## trigonal Se in P3221, at 6 GPa
r²SCAN+D3(BJ) results
atomic volume: 22.0 A^3/atom
observed: Se (P3221) at ambient pressure: volume = 27.10 Å³/atom (diffraction)